Q: What does LAK give for TaN (P-62m)?
A: The volume is 12 Å³/atom.
As measured, TaN (P-62m) has a volume of 11.34 Å³/atom (diffraction).

Task: estimate the LAK result for ordered Mo₀.₅W₀.₅O₃ (R-3m) (superlattice period 2 + 2).
Answer: volume 14 Å³/atom